DFT results

## AuInAsCl (space group R3m)
DFT-PBEsol results
density: 6.280 g/cm³
mean distance to the nearest neighbour: 2.451 Å
lattice constant a: 4.300 Å
lattice constant c: 20.91 Å
mean distance from the Au site to its 4 nearest neighbours: 2.713 Å

## NiAs-type CuSn
DFT-PBEsol results
density: 8.272 g/cm³
mean distance to the nearest neighbour: 2.586 Å
lattice constant a: 4.122 Å
lattice constant c: 4.972 Å
mean distance from the Cu site to its 8 nearest neighbours: 2.635 Å
experiment: a = 4.198, c = 5.096 Å (NiAs type, 298 K)

## Ga₄Te₂SeS (space group Cm)
PBE+D3(BJ) results
density: 5.069 g/cm³
mean distance to the nearest neighbour: 2.472 Å
lattice constant a: 16.28 Å
lattice constant b: 3.901 Å
lattice constant c: 6.679 Å
β of the conventional cell: 94.85 °

## SnO₂ (space group P6₃/mmc)
DFT-PBEsol results
density: 2.915 g/cm³
mean distance to the nearest neighbour: 1.910 Å
lattice constant a: 6.239 Å
lattice constant c: 10.19 Å
mean distance from the Sn site to its 4 nearest neighbours: 1.910 Å
experiment: SnO2 (P42/mnm): density = 6.99 g/cm³

## ScYN2 (space group P4/mmm)
DFT (r2SCAN) results
density: 5.102 g/cm³
mean distance to the nearest neighbour: 2.357 Å
lattice constant a: 3.343 Å
lattice constant c: 4.715 Å
mean distance from the Y site to its 6 nearest neighbours: 2.362 Å

## HfPtS₂Se₂ (space group C2/m)
PBE+D3(BJ) results
density: 7.825 g/cm³
mean distance to the nearest neighbour: 2.488 Å
lattice constant b: 3.664 Å
lattice constant c: 6.016 Å
β of the conventional cell: 112.4 °
mean distance from the Hf site to its 6 nearest neighbours: 2.586 Å

## VMoS₂Te₂ (space group P6̄m2)
PBE+D3(BJ) results
density: 6.578 g/cm³
mean distance to the nearest neighbour: 2.540 Å
lattice constant a: 3.308 Å
lattice constant c: 12.42 Å
mean distance from the V site to its 6 nearest neighbours: 2.385 Å

## In₄Se₃S (space group P3m1)
PBE+D3(BJ) results
remark: doubtful
density: 5.356 g/cm³
lattice constant c: 16.41 Å

## Al₄SeS₃ (space group Pm)
DFT-PBEsol results
density: 2.502 g/cm³
mean distance to the nearest neighbour: 2.319 Å
lattice constant a: 5.494 Å
lattice constant b: 3.649 Å
lattice constant c: 9.370 Å
β of the conventional cell: 90.70 °

## Cs₂MoCdF₆ (space group Fm3̄m)
DFT-PBE results
density: 3.906 g/cm³
mean distance to the nearest neighbour: 2.401 Å
lattice constant a: 10.00 Å
mean distance from the Cd site to its 6 nearest neighbours: 3.024 Å

## CaCdSnH₂ (space group P3m1)
DFT-PBEsol results
density: 5.267 g/cm³
mean distance to the nearest neighbour: 2.024 Å
lattice constant a: 4.678 Å
lattice constant c: 4.546 Å
mean distance from the Ca site to its 6 nearest neighbours: 2.707 Å

## hexagonal Ta₅Si₃ (space group P6₃/mcm)
DFT-PBE results
density: 12.72 g/cm³
mean distance to the nearest neighbour: 2.610 Å
lattice constant a: 7.520 Å
lattice constant c: 5.271 Å
mean distance from the Ta site to its first shell of neighbours: 2.939 Å
experiment: density = 13060 kg/m³ (hexagonal), a = 7.474 Å

## Cd₄SSe₃ (space group Pm)
DFT-PBEsol results
density: 5.454 g/cm³
mean distance to the nearest neighbour: 2.582 Å
lattice constant a: 6.955 Å
lattice constant b: 4.261 Å
lattice constant c: 7.385 Å
β of the conventional cell: 90.03 °

## LiCuB₂C₂ (space group P3̄m1)
DFT-PBE results
density: 4.055 g/cm³
mean distance to the nearest neighbour: 1.857 Å
lattice constant a: 2.753 Å
lattice constant c: 7.245 Å
mean distance from the Cu site to its 18 nearest neighbours: 2.562 Å

## Mg₃SnO₄ (space group Pm3̄m)
DFT-PBE results
density: 4.422 g/cm³
mean distance to the nearest neighbour: 2.289 Å
lattice constant a: 4.579 Å
mean distance from the Sn site to its 6 nearest neighbours: 2.289 Å

## Y₂O₃ (space group Pccn)
DFT (r2SCAN) results
density: 5.095 g/cm³
mean distance to the nearest neighbour: 2.207 Å
lattice constant a: 3.933 Å
lattice constant b: 12.24 Å
lattice constant c: 6.113 Å
shortest distance from Y to another atom: 2.197 Å
experiment: Y2O3 (cubic, Ia-3): density = 5 g/cm³

## Pb₂TiSnO₆ (space group Pmm2)
DFT (r2SCAN) results
density: 8.571 g/cm³
mean distance to the nearest neighbour: 2.063 Å
lattice constant a: 4.020 Å
lattice constant b: 5.671 Å
lattice constant c: 5.753 Å
mean distance from the Ti site to its 6 nearest neighbours: 1.992 Å

## BaSrTi₂O₆ (space group Fm3̄m)
DFT-PBEsol results
remark: doubtful: the cells may differ in a second way, such as a distortion that only some of them made, so their differences needn't come from the stated change
density: 5.645 g/cm³
mean distance to the nearest neighbour: 2.135 Å

## RbMg₂AsS (space group I4̄m2)
DFT-PBE results
density: 2.576 g/cm³
mean distance to the nearest neighbour: 2.607 Å
lattice constant a: 4.657 Å
lattice constant c: 14.33 Å
mean distance from the Mg site to its 3 nearest neighbours: 2.540 Å

## Pb9Si (space group R3m)
DFT-PBEsol results
density: 8.095 g/cm³
mean distance to the nearest neighbour: 2.895 Å
lattice constant a: 4.781 Å
lattice constant c: 58.85 Å
mean distance from the Pb site to its 4 nearest neighbours: 2.953 Å

## antiperovskite Sc₃TlC
DFT-PBE results
density: 6.167 g/cm³
mean distance to the nearest neighbour: 2.467 Å
lattice constant a: 4.556 Å
mean distance from the Tl site to its 12 nearest neighbours: 3.222 Å
experiment: a = 4.517 Å (cubic antiperovskite)

## MnPtO₃ (space group R3c)
DFT-PBEsol results
density: 9.105 g/cm³
mean distance to the nearest neighbour: 1.986 Å
lattice constant a: 5.213 Å
lattice constant c: 13.86 Å
mean distance from the Pt site to its 6 nearest neighbours: 2.071 Å

## GeTiO₄ (space group Cmmm)
DFT-PBEsol results
density: 5.143 g/cm³
mean distance to the nearest neighbour: 1.912 Å
lattice constant a: 6.404 Å
lattice constant b: 6.429 Å
lattice constant c: 2.894 Å
mean distance from the Ti site to its 6 nearest neighbours: 1.948 Å

## MnFeCoNi (space group P3m1)
DFT-PBEsol results
density: 9.333 g/cm³
mean distance to the nearest neighbour: 2.384 Å
lattice constant a: 2.445 Å
lattice constant c: 7.851 Å
mean distance from the Co site to its 12 nearest neighbours: 2.443 Å